Calculated properties

crystal; space group; case; method; remark; result; measured
Cd₅S₃Se₂; R3m; +2% biaxial strain in (0001), no Poisson relaxation; PBE0; -; calculated E_g (direct) 2.231 eV; -
Rb₂ScAgBr₆; Fm3̄m; ε_biax = +1.5% in the (111) plane; HSE06 hybrid DFT; -; calculated E_g (direct) 4.313 eV; -
HZO; P4̄m2; ε_biax = -0.8% in the (001) plane; GW (G₀W₀@LDA); -; calculated E_g (direct) 6.196 eV; -
Cs₃ScI₆; Fm3̄m; -; DFT-LDA; -; calculated E_g (direct) 2.349 eV; -
SiGeO₄; P1; under an applied pressure of 4 GPa; SCAN; -; calculated E_g (direct) 4.935 eV; -
2H-SnS2; P-3m1; -1% uniaxial strain along [1-100]; HSE06 hybrid DFT; -; calculated E_g (direct) 2.506 eV; unstrained SnS2 (P-3m1): smallest direct gap 2.88 eV (optical measurement)
LaAs₃O₉; C222₁; -; PBE0@PBE; -; calculated E_g (direct) 5.725 eV; -
W3CrO12; R-3; -; DFT (PBEsol); doubtful: the gap is so narrow that the bands may be crossed or inverted; calculated E_g (direct) 0.094 eV; -
ZrO2; P42/nmc; -; GW (G₀W₀@PBE); -; calculated E_g (direct) 5.689 eV; ZrO2 (tetragonal, P42/nmc): smallest direct gap 5.87 eV (film, nanostructure, 5 nm layers in Al2O3 nanolaminate, Al2O3 absorption subtracted, optical transmission and reflection)
In2Ga2S3Se; Pm; -; HSE06@PBE; -; calculated E_g (direct) 2.361 eV; -
Ga₂AlPAs₂; P3m1; ε_biax = -0.75% in the (112̄0) plane; DFT (PBEsol); -; calculated E_g (direct) 1.046 eV; -
Cd₂WMoO₈; P2; -; PBE+rVV10L; -; calculated E_g (direct) 2.519 eV; -
α-Bi2SeO5; Aem2; +1.6% biaxial strain in the (001) plane; PBE+D3(BJ); -; calculated E_g (direct) 3.056 eV; -
CdSiCS; P3m1; under uniaxial strain of -0.5% in the [0001] direction; PW91; -; calculated E_g (direct) 1.001 eV; -
hexagonal boron nitride; -; under uniaxial strain of -1.6% in the [11̄00] direction; rVV10; doubtful: the cell may not be fully relaxed; calculated E_g (direct) 3.626 eV; BN (hexagonal (layered), P63/mmc): smallest direct gap 6.42 eV (film, 300 K, photocurrent excitation spectroscopy)
alpha-beryllium sulfate; -; under an applied pressure of 4 GPa; mBJ; -; calculated E_g (direct) 10.41 eV; -
alane; Pnnm; -; RPBE; -; calculated E_g (direct) 3.466 eV; AlH3 (R-3c): optical gap 3.72 eV (powder, UV-vis diffuse reflectance absorption edge)
GeBi₂Se₂Te₂; -; atomically thin sheet; r2SCAN+rVV10; -; calculated E_g (direct) 0.810 eV; -
MgCdS₂; P3m1; under uniaxial strain of -0.5% in the [11̄00] direction; r2SCAN meta-GGA; -; calculated E_g (direct) 2.475 eV; -
Mn₂SnTiO₆; R3; -; PBE0; -; "calculated E_g (direct) 3.066 eV; highest spin moment of any atom 4.487 μB"; -
MgSnN2; P3m1; on the lattice of MgGeN2; LDA (VWN); -; calculated E_g (direct) 0.290 eV; unstrained MgSnN2 (alloy, Fm-3m): band gap 2.3 eV
Cd₂Zn₂S₃Se; P3m1; at the lattice parameters of Mg₂Zn₂S₃Se; DFT (PBE); -; calculated E_g (direct) 1.272 eV; -
8H-zinc sulphide; -; ε_biax = +1.6% in the (0001) plane; DFT-LDA; -; calculated E_g (direct) 2.031 eV; unstrained ZnS (8H, P63mc): band gap 3.83 eV
MoWSe4; P-6m2; -; PBE+D3(BJ); -; calculated E_g (direct) 1.329 eV; MoWSe4 (alloy, P63/mmc): smallest direct gap 1.6 eV (80 K, reflectance)
Nowotny–Juza lithium zinc phosphide; -; +1% strain along the [001] axis, no transverse cell relaxation; DFT-LDA; -; calculated E_g (direct) 1.739 eV; -
Al₂TeSe; P6̄m2; -; GW (G₀W₀@PBE); -; calculated E_g (direct) 2.180 eV; -
tin dioxide; -; atomically thin sheet, uniaxial strain of +1% in the sheet plane, transverse to the shortest primitive vector; vdW-DF2; -; calculated E_g (direct) 2.163 eV; -
BaSrZrTiO6; Pmm2; +1.5% uniaxial strain along [001]; HSE06 hybrid DFT; -; calculated E_g (direct) 4.032 eV; -
zinc-blende gallium phosphide; -; -; PBE+D3(BJ); -; calculated E_g (direct) 1.885 eV; smallest direct gap 2.9 eV (sphalerite)
BaCaH₄; Pmn2₁; at the lattice parameters of SrCaH₄; HSE06 hybrid DFT; -; calculated E_g (direct) 3.845 eV; -
Mg₂Zn₅O₇; Cm; ε_biax = +1.2% in the (001) plane; DFT (PBEsol); -; calculated E_g (direct) 1.210 eV; -
sinoite (disilicon dinitride oxide); -; under uniaxial strain of -1% in the [100] direction; SCAN; -; calculated E_g (direct) 5.447 eV; -